First-principles data

crystal, space group, system, theory, remark, result, measured
hexagonal-diamond Ge, P63/mmc, +1.5% shear strain between [1-100] and [0001], r²SCAN, -, lowest zone-centre optic mode frequency (negative when imaginary) 53.57 cm^-1, -
CdZnTe2, P3m1, at 3 GPa, GGA-PBEsol, -, lowest zone-centre optic mode frequency (negative when imaginary) 26.37 cm^-1, -
In2GaPAs2, Imm2, -, vdW-DF-C09, -, lowest zone-centre optic mode frequency (negative when imaginary) 46.76 cm^-1, -
CuPt-ordered InGaSb2, R3m, +1.5% biaxial strain in the (0001) plane, r²SCAN, -, lowest zone-centre optic mode frequency (negative when imaginary) 40.65 cm^-1, -
tetragonal Al3As2Sb, I-4m2, -1% biaxial strain in the (001) plane, GGA-PBE, -, lowest zone-centre optic mode frequency (negative when imaginary) 70.09 cm^-1, -
Ba2AsTaO6, Fm-3m, -, DFT-LDA, doubtful, lowest zone-centre optic mode frequency (negative when imaginary) -124.5 cm^-1, -
cubic LiCrRu2, Fm-3m, -, GGA-PBEsol, -, lowest zone-centre optic mode frequency (negative when imaginary) 114.2 cm^-1, -
α-TiNBr, Pmmn, -1.5% biaxial strain in the (001) plane, PET-OMAD-S+D3(BJ) (machine-learned potential), -, lowest zone-centre optic mode frequency (negative when imaginary) 68.47 cm^-1, -
monoclinic ordered Cd0.5Zn0.5MnS2, Pm, -, MACE-MPA-0 (machine-learned potential), not the ground state, lowest zone-centre optic mode frequency (negative when imaginary) 50.09 cm^-1, -
Cd2ZnF6, P-3m1, -, GGA-PBEsol, -, lowest zone-centre optic mode frequency (negative when imaginary) 43.59 cm^-1; average ε∞ 2.900; directionally averaged long-wavelength refractive index 1.703; birefringence (ne − no) 0.007, -
CuMgO2, P-6m2, -, MACE-MPA-0 (machine-learned potential), -, lowest zone-centre optic mode frequency (negative when imaginary) 172.1 cm^-1, -
B1 AlN, -, -1% biaxial strain in the (001) plane, GGA-PBE, -, lowest zone-centre optic mode frequency (negative when imaginary) 400.6 cm^-1, -
monoclinic InAlS3, Cm, -3% uniaxial strain along [010], PBE+D3(BJ), -, lowest zone-centre optic mode frequency (negative when imaginary) 49.35 cm^-1; average ε∞ 6.846; directionally averaged long-wavelength refractive index 2.616, -
cubic PtInAl, F-43m, -, DFT-LDA, -, lowest zone-centre optic mode frequency (negative when imaginary) 171.6 cm^-1, -
orthorhombic ordered W0.5Mo0.5N, Pmm2, -, SevenNet-0 (machine-learned potential), -, lowest zone-centre optic mode frequency (negative when imaginary) 75.83 cm^-1, -
rhombohedral ordered IrSi0.25Ge0.75, R3, -, SevenNet-l3i5 (machine-learned potential), -, lowest zone-centre optic mode frequency (negative when imaginary) 61.05 cm^-1, -
CdCl2-type NiCl2, -, -3% biaxial strain in the (0001) plane, PET-OMat-S+D3(BJ) (machine-learned potential), -, lowest zone-centre optic mode frequency (negative when imaginary) 177.0 cm^-1, -
orthorhombic HfSiO4, Cmmm, +0.75% uniaxial strain along [001], GGA-PBE, -, lowest zone-centre optic mode frequency (negative when imaginary) 152.6 cm^-1, -
TiPtS2Se2, Pm, -, PBE+D3(BJ), -, lowest zone-centre optic mode frequency (negative when imaginary) 95.98 cm^-1, -
hexagonal B3N2Sb, P6_3/mmc, -, rVV10, -, lowest zone-centre optic mode frequency (negative when imaginary) -461.2 cm^-1, -
β-Si3N4, -, -2.4% biaxial strain in the (0001) plane, r²SCAN, -, lowest zone-centre optic mode frequency (negative when imaginary) 166.3 cm^-1; average ε∞ 3.978, unstrained Si3N4 (P63/m): electronic permittivity = 4
orthorhombic AlCu, Pmmn, +1.2% biaxial strain in the (010) plane, r²SCAN, -, lowest zone-centre optic mode frequency (negative when imaginary) 117.3 cm^-1, -
hexagonal ScMoC2, P6_3/mmc, -, PET-OMat-S (machine-learned potential), -, lowest zone-centre optic mode frequency (negative when imaginary) 124.0 cm^-1, -
hexagonal HgAl3, P-6m2, -, WC, -, lowest zone-centre optic mode frequency (negative when imaginary) 60.08 cm^-1, -